Calculated properties

compound	symmetry	system	expt.	functional	remark	calculated smallest direct gap [eV]
forsterite (Mg2SiO4)	Pnma	-1.6% uniaxial strain along [100]	unstrained Mg2SiO4 (forsterite, Pnma): optical gap = 7.5 eV (single crystal, onset of absorption, possibly excitonic, band gap may be higher, optical transmission)	DFT (r2SCAN)	-	5.686
rhombohedral AlBiO3	-	-	-	hybrid DFT (HSE06)	-	4.224
HfO8SiSn2	Cmm2, no. 35	in the Sn2GeSiO8 lattice	-	DFT (r2SCAN)	-	3.405
AsNa6PSe8	P-4, no. 81	(001) plane strained biaxially by +1.5%	-	HSE06@PBE	-	1.539
Y3TaO7	Cmcm	-	-	r2SCAN0	-	6.188
In6SSe5	-	2D form, biaxial in-plane strain ε = +1.2%	-	HSE06@PBE	-	2.288
O5SbTa	I4mm, no. 107	under 7.5 GPa	-	HSE06@PBE	-	4.009
As2Ga3P	Cc, no. 9	+2.25% biaxial (010) strain at constant perpendicular cell length	-	PBE0@PBE	-	1.853
silicon dioxide (SiO2)	P6222, no. 180	+2.4% biaxial (0001) strain at constant perpendicular cell length	unstrained SiO2 (P42/mnm): optical gap = 8.75 eV (single crystal, 290 K, optical absorption threshold)	GLLB-SC	-	9.438
tetragonal tungstic oxide	P4/ncc, no. 130	-	WO3 (P21/c): smallest direct gap = 3.5 eV (direct optical gap, photoelectrochemical)	PW91	-	1.153
lanthanum lutetium oxide (LaLuO3)	C2/m, no. 12	+2% strain along the [100] axis, no transverse cell relaxation	LaLuO3 (Pnma): optical gap = 5.6 eV (at an unstated temperature, on a single crystal)	vdW-DF2	-	3.956
orthorhombic silicon(IV) sulfide	-	under 4 GPa	-	hybrid DFT (HSE06)	-	3.886
Sc3InN4	C2/m	+2% biaxial strain in the (001) plane	-	DFT (PBE)	-	1.397
ordered Sn1.5Ge1.5N4	P-6, no. 174	(0001) plane strained biaxially by -3%	-	DFT (PBEsol)	-	0.922
AlB3N4	Imm2, no. 44	under 8 GPa	-	PBE+D3	-	2.239
F6Na2Pd	Fm-3m, no. 225	-	-	HSE06@PBE	-	4.285
W4SSe7	P3m1	+1.2% uniaxial strain along [1-100]	-	GFN1-xTB (tight binding)	-	1.309
ordered Hf0.25Zr0.75O2	P-4m2, no. 115	sheared by +4.5% between the [001] and [110] axes	-	PBE0@PBE	-	6.915
dilithium metasilicate (Li2SiO3)	Cmc21, no. 36	(001) plane strained biaxially by -3.6%	-	GW (G₀W₀@PBE)	-	8.800
InGaAlN3	P3m1	-	-	PBEsol0	-	2.515
cubic strontium titanium oxide	Pm-3m, no. 221	(001) plane strained biaxially by -0.75%	unstrained SrTiO3 (Pm-3m): smallest direct gap = 3.85 eV (spectroscopic ellipsometry at room temperature)	GW (G₀W₀@PBE)	-	3.687
cubic boron monoarsenide	-	-	smallest direct gap = 4.12 eV (zinc blende, 300 K, spectroscopic ellipsometry)	HSE06@PBE	-	4.099
trigonal Se	P3221	+4.5% shear strain between [1-100] and [0001]	unstrained Se (P3221): smallest direct gap = 1.95 eV (at an unstated temperature)	r2SCAN+D3(BJ)	doubtful: it relaxed to a cell whose proportions differ from the given one's by over 8%	1.229
Bi2O5Sr2	P21/c, no. 14	-	-	SCAN	-	2.396